orthorhombic CaFeOTe [Cmcm] was studied in DFT-r2SCAN, where its formation energy from the elements equals -1.7 eV atom⁻¹.
As measured, CaTe (Fm-3m) at ambient pressure has a volume of 31.93 Å³/atom (diffraction). B2 CaTe (pressure: 1 GPa) was studied in SevenNet-l3i5 (machine-learned potential), where its V/N equals 30 Å3/atom.
Within DFT-PBEsol, Li2UF8 [I4/mmm] (remark: doubtful) is found to have an effective mass of electrons of 8.85 m_0.
rhombohedral Sr3Sb2O8 [R-3m] was studied in mBJ, where its direction-averaged hole mass mh (harmonic mean) equals 4.029 m_0.
cubic Cs2SiF6 [Fm-3m] was studied in PBE0@PBE, where its calculated Eg^dir equals 10.27 eV.
orthorhombic ZrCoSi [Pnma] (ε_biax = +1.2% in the (010) plane) was studied in r²SCAN+rVV10, where its density of states within about 0.4 eV of the Fermi energy equals 0.657 states/eV per atom, its energy relative to the unstrained structure equals 4.129 meV per atom and its mean in-plane stress σ∥ (positive = tensile) equals 3.696 GPa.
orthorhombic NaZn2AlSe4 [Ama2] was studied in DFT-PBEsol, where its V/N equals 24 Å3/atom.
Fe13Ni [Amm2] (+1.5% biaxial strain in the (100) plane, other dimensions held) was studied in DFT-PBEsol (remark: doubtful), where its mean nearest-neighbour distance equals 2.400 Å, its min. Fe–1NN distance equals 2.388 Å and its distance from iron to the furthest atom in its first coordination sphere equals 2.547 Å.
Within DFT-r2SCAN, monoclinic ordered Ga0.75Al0.25As [Cm] is found to have an effective mass of electrons of 0.09 m_0.
Within DFT-HSE06, IrTi7 [Fm-3m] (remark: doubtful: the average over energy may be far from the value at the Fermi level itself, and can even change the other way) is found to have a density of states within about 0.2 eV of the Fermi energy of 1.141 states/eV per atom.
orthorhombic CsTlCu2Br4 [I222] was studied in DFT-r2SCAN, where its direction-averaged hole mass mh (harmonic mean) equals 2.649 m_0.
Within r²SCAN+rVV10, tetragonal SrNi2Pb2 [I4/mmm] is found to have a density of states within about 0.2 eV of the Fermi energy of 0.614 states/eV per atom.
Within DFT-r2SCAN, tetragonal La2MnIr3P4 [P-4m2] is found to have a formation energy from the elements of -1.0 eV atom⁻¹.
Within r²SCAN+SOC, tetragonal TaMo2B2 [P4/mbm] (ε_biax = +2.4% in the (001) plane) is found to have a V/N of 12 Å3/atom.
Within OFR2, tetragonal Ru7Pt [P4/mmm] is found to have a V/N of 14 Å3/atom.
Within DFT-HSE06, rhombohedral Pb3Mg2Se5 [R-3m] (fixed Pb3Cd2Se5 cell) is found to have a calculated Eg^dir of 1.104 eV.
tetragonal MnPdN2 [I-42d] (ε_[100] = -3.6%, uniaxial) was studied in v2-sregTM, where its calculated bandgap equals 0.0 eV.
Within PET-MAD-S 1.6 (machine-learned potential), CsNaMgPb [Ama2] is found to have a wavenumber of the lowest-lying optical phonon at the Brillouin zone centre (negative if imaginary) of 28.10 1/cm.
tetragonal Hf2MnIr2NiAl2 [P-4m2] was studied in PET-OMat-S (machine-learned potential), where its elastic constant C44 equals 80.11 GPa, its ν_VRH equals 0.326, its isotropic aggregate VP equals 4.705 km s⁻¹, its speed of sound (shear waves, polycrystal) equals 2.391 km s⁻¹ and its θD from elastic constants equals 323.7 K.
tetragonal ordered HfSi0.5Ge0.5O4 [I-4m2] was studied in SevenNet-l3i5+D3(BJ) (machine-learned potential), where its elastic constant C44 equals 88.16 GPa, its ν_VRH equals 0.314, its isotropic aggregate VP equals 6.929 km s⁻¹, its speed of sound (shear waves, polycrystal) equals 3.612 km s⁻¹ and its θD from elastic constants equals 537.0 K.
Within DFT-PBEsol, tetragonal Ti4CoCu8Al3 [P4/mmm] is found to have an elastic constant C13 of 134.2 GPa, an elastic constant C33 of 177.2 GPa, an elastic constant C44 of 106.3 GPa, a highest spin moment of any atom of 1.279 μB, a ν_VRH of 0.325 and an isotropic aggregate VP of 5.756 km s⁻¹.
Within DFT-PBEsol, monoclinic Sr2Fe2BiSbN [Cm] (fixed Sr2Fe2BiAsN cell) is found to have a density of states within about 0.2 eV of the Fermi energy of 0.613 states/eV per atom and a highest spin moment of any atom of 1.322 μB.
monoclinic Zr3SSe5 [Cm] was studied in r²SCAN+D3(BJ), where its V/N equals 25 Å3/atom.
Within AM05, WCo4Ti5 [P4/mmm] is found to have a density of states within about 0.2 eV of the Fermi energy of 1.048 states/eV per atom.
Within DFT-r2SCAN, In5GaN2As4 [Cm] (-3% biaxial strain in the (010) plane) is found to have a distance from arsenic to the furthest atom in its first coordination sphere of 2.744 Å and a strain component in the direction normal to (010) of 3.159 %.
Within SOGGA, monoclinic Co3Pt8 [C2/m] is found to have a magnetic moment per atom of 0.8 Bohr magnetons per atom.
Within DFT-PBEsol, β-NiMn (ε_[001] = -2%, uniaxial) (remark: doubtful) is found to have an energy relative to the unstrained structure of -0.523 meV per atom.
In the lab, InSb (sphalerite, F-43m) shows a band gap of 0.17 eV (300 K, direct). monoclinic InSb [C2/m] was studied in PBEsol+D3, where its calculated bandgap equals 0.0 eV.
Within HSE06+BSE, tetragonal CsAgC2 [P4_2/mmc] is found to have a median optical transition energy E_med of 5.787 eV.
Measurements on unstrained CrPt (CuAuI type, P4/mmm) find an ordered moment of 2.24 μB (for Cr, 300 K, atomically ordered). Within mBEEF, CrPt [P4/mmm] (-3% uniaxial strain along [001]) is found to have a density of states within about 0.4 eV of the Fermi energy of 1.023 states/eV per atom, a highest spin moment of any atom of 2.876 μB, an energy relative to the unstrained structure of 12.26 meV per atom and an axial stress under uniaxial loading (tensile positive) of -8.590 GPa.
Within DFT-r2SCAN, monoclinic ordered Cs2Cd0.5Zn0.5Sn [C2/m] is found to have a bulk modulus K of 12 GPa.
Within MACE-MPA-0 (machine-learned potential), tetragonal ordered Ga0.6Al0.4P0.4Sb0.6 [I-4m2] is found to have a bulk modulus K of 61 GPa.